First-principles data

HSE06@PBE gives a freestanding sheet of orthorhombic GeSe (1 ML) a conduction band minimum below the vacuum level of 3.24 eV. Experiment gives GeSe (Pnma) an electron affinity of 4.27 eV (ionisation energy less the band gap).

PW91 predicts that a (110) slab of zincblende CdS in F-43m, #216 (12.6 Å slab) has a conduction band minimum below the vacuum level of 4.63 eV. As measured, CdS (P63mc) has an electron affinity of 4.5 eV.

DFT (PBEsol) gives the (100) surface of InGa2P3 in I-4m2 (5.9 Å film) a conduction band minimum below the vacuum level of 4.96 eV.

DFT (LDA) gives a freestanding sheet of BN in P-6m2, #187 (3-layer-thick film) a conduction band minimum below the vacuum level of 1.76 eV. When BN (cubic, F-43m) is measured, the electron affinity is -0.3 eV.